First-principles data

Formula, Space group, System, Functional, Remark, Result, measured
Al2AsGaP2, I4mm, ε_biax = +1.5% in the (110) plane, GFN1-xTB (tight binding), -, strain energy per atom 4.576 meV per atom; average in-plane stress (tensile positive) 2.606 GPa, -
Cl7KMn2, Cmmm, -, TM, not the ground state; doubtful: it includes the strain energy of another functional's geometry, formation enthalpy -1.22 eV atom⁻¹, -
MgPb3SnTe5, R3m, uniaxially strained by -3% along [11-20], HSE, -, calculated energy band gap 0.77 eV, -
In2Al4As5Bi, P3m1, -, SOGGA, -, modulus of rigidity (Hill average) 27.92 GPa; polycrystalline Young's modulus (Hill) 72.66 GPa; elastic stiffness constant C11 100.3 GPa; elastic stiffness constant C12 46.03 GPa; elastic stiffness constant C13 33.88 GPa; elastic stiffness constant C33 120.2 GPa, -
ordered Mg0.2Cd0.8S0.8Te0.2, R3m, uniaxially strained by +1.2% along [0001], GGA-PBEsol, -, strain energy per atom 0.702 meV per atom; stress along the uniaxial loading direction (positive for tension) 0.720 GPa, -
Cu2In2Pd3, R-3m, ε_biax = +0.5% in the (0001) plane, SevenNet-0 (machine-learned potential), -, mean atomic volume 16.6 Å³/atom, -
AlFeTa3V7, P3m1, -, HSE, doubtful: it includes the strain energy of another functional's geometry, formation enthalpy -0.07 eV atom⁻¹, -
CuF6Li3, R3, -, GGA-PBEsol, -, mean atomic volume 9.6 Å³/atom, -
ordered LaNiSn0.5Si0.5P, P4mm, -, PET-OMat-S (machine-learned potential), -, mean atomic volume 20.8 Å³/atom, -
BiBrClO4SbSr2, Pm, -, MGGAC, -, orientationally averaged effective hole mass (harmonic average) 1.548 mₑ, -
BHfZr, P2/m, ε_biax = -1.6% in the (001) plane, r²SCAN, -, mean atomic volume 16.2 Å³/atom, -
Cd2HgZnS4, P1, -, GGA-PBEsol, -, mean atomic volume 23.4 Å³/atom, -
lutetium polonide (LuPo), P6_3/mmc, -, PET-MAD-S 1.6 (machine-learned potential), -, mean atomic volume 29.7 Å³/atom, LuPo (Fm-3m): volume = 29.20 Å³/atom (diffraction)
Li2NiSr, Cmcm, with the lattice vectors of SrLi2Pd, HSE, -, calculated energy band gap 0.00 eV, -
CePbZn, P6_3/mmc, -, GGA-PBEsol, -, spin polarization around the Fermi energy 68.27 %; largest on-site spin moment 0.723 Bohr magnetons, -
Y2Ru3Cu, R-3m, -, r²SCAN, -, cell parameter a 5.250 angstrom; lattice constant c 13.06 angstrom; density 8.700 g/cm³; nearest-neighbor distance averaged over all atoms 2.778 angstrom; minimum first-shell coordination distance d_min of Y 3.071 angstrom; longest Y bond length in the first coordination shell 3.248 angstrom, -
ordered SnSe0.75Te0.25, -, two-dimensional crystal, HSEsol, -, calculated energy band gap 0.92 eV, -
CuTi2Sb3, P-4m2, +5.4% shear strain between [100] and [001], mBEEF, -, average DOS within approximately ±0.2 eV of the Fermi level 0.715 states/eV per atom, -
YAl3B2N6, P3m1, at 10 GPa, GGA-PBEsol, -, mean atomic volume 9.5 Å³/atom, -
Sb4SnTe7, P-3m1, -, r2SCAN+rVV10, -, cell parameter a 4.322 angstrom; lattice constant c 24.29 angstrom; density 6.333 g/cm³; nearest-neighbor distance averaged over all atoms 3.054 angstrom, "a = 4.313, c = 23.796 Å (hexagonal, tetradymite-like layered, XRD)"
ordered In0.8Al0.2P0.2As0.8, Cm, -, GGA-PBEsol, -, formation enthalpy -0.24 eV atom⁻¹, -
Sn3Ge5Se8, P1, -, HSE, doubtful: it includes the strain energy of another functional's geometry, relative energy vs. the Cm ordering with 75% heteroatomic pairs -2.945 meV per atom, -
HgIn4Sb4Se, R3m, uniaxially strained by +0.8% along [11-20], GGA-PBEsol, -, strain energy per atom 0.276 meV per atom; stress along the uniaxial loading direction (positive for tension) 0.364 GPa, -
AsC2GeW4, P-6m2, -, AM05, -, calculated energy band gap 0.00 eV, -
Rb3SeTe3V, R3m, with the lattice vectors of Rb3NbSeTe3, r²SCAN, -, electron band mass 1.26 mₑ, -
CdI2-type titanium(IV) telluride, -, ε_biax = -1% in the (11-20) plane, r2SCAN+D3(BJ), -, mean atomic volume 26.6 Å³/atom, unstrained TiTe2 (P-3m1): volume = 26.76 Å³/atom (diffraction)
RuSiZr, Pnma, -, GGA-PBEsol, -, average DOS within approximately ±0.4 eV of the Fermi level 0.543 states/eV per atom, -
Mg3Pd4Sn2, P-3m1, -, HSE12s+SOC, -, average DOS within approximately ±0.2 eV of the Fermi level 0.247 states/eV per atom, -
ordered In0.5Ga0.5Te0.5S0.5, Cm, ordered Cm structure with 50% unlike-atom pairs, rev-vdW-DF2, -, relative energy vs. the Pm ordering with 100% heteroatomic pairs 27.42 meV per atom, -
Mn3Fe2Ni2, Imm2, at 10 GPa, GGA-PBEsol, doubtful, magnetization M 0.22 μ_B/atom, -
β-platinum(IV) oxide, Pnnm, -, HSE, -, calculated energy band gap 2.10 eV, "PtO2 (P-3m1): band gap = 1.8 eV (nanostructure, quoted from Jin et al.)"
AlRu3SbY, P-6m2, -, HSEsol, -, spin polarization around the Fermi energy -22.34 %; largest on-site spin moment 0.484 Bohr magnetons, -